## Ba3Ag2Sn7 (space group Cmmm)
r2SCAN results
Vzz(Ag): 1.32 ×10²¹ V/m²
EFG asymmetry parameter η at the Ag site: 0.97

## CCr2Pd2 (space group R-3m, No. 166)
r2SCAN results
Vzz(Cr): -1.64 ×10²¹ V/m²
EFG asymmetry parameter η at the Cr site: 0.82
abs(CQ) for Cr: 5.96 MHz
highest pure quadrupole resonance frequency of chromium: 3.30 MHz
Vzz(Pd): 6.79 ×10²¹ V/m²
EFG asymmetry parameter η at the Pd site: 0.40

## NiAuSb2 (space group P-3m1)
r2SCAN results
Vzz(Ni): -2.02 ×10²¹ V/m²
EFG asymmetry parameter η at the Ni site: 0.00
abs(CQ) for Ni: 7.92 MHz
highest pure quadrupole resonance frequency of nickel: 3.96 MHz
Vzz(Sb): 4.03 ×10²¹ V/m²
EFG asymmetry parameter η at the Sb site: 0.00

## Al8MoZr3 (space group R3m, No. 160)
r2SCAN results
Vzz(Mo): -0.99 ×10²¹ V/m²
EFG asymmetry parameter η at the Mo site: 0.00
abs(CQ) for Mo: 0.527 MHz
highest pure quadrupole resonance frequency of molybdenum: 0.158 MHz

## AlCoO6Y2 (space group P2_1/c, No. 14)
r2SCAN+U results
Vzz(Al): -0.41 ×10²¹ V/m²
EFG asymmetry parameter η at the Al site: 0.65
abs(CQ) for Al: 1.45 MHz
highest pure quadrupole resonance frequency of aluminum: 0.407 MHz

## Zr2Nb3Ga4 (space group P21/c)
r2SCAN results
Vzz(Zr): -3.11 ×10²¹ V/m²
EFG asymmetry parameter η at the Zr site: 0.78
abs(CQ) for Zr: 13.2 MHz
highest pure quadrupole resonance frequency of zirconium: 3.63 MHz

## FH3KO3P (space group P2_1/c, No. 14)
r2SCAN results
Vzz(F): 15.1 ×10²¹ V/m²
EFG asymmetry parameter η at the F site: 0.02

## 2H-NbSe2
r2SCAN+rVV10 results
Vzz(Nb): -7.69 ×10²¹ V/m²
EFG asymmetry parameter η at the Nb site: 0.00
abs(CQ) for Nb: 59.5 MHz
highest pure quadrupole resonance frequency of niobium: 9.91 MHz
Vzz(Se): -5.90 ×10²¹ V/m²
EFG asymmetry parameter η at the Se site: 0.00
measured: quadrupole coupling 62 MHz (for Nb, roughly, for ⁹³Nb, above the charge-density-wave transition, by nuclear magnetic resonance)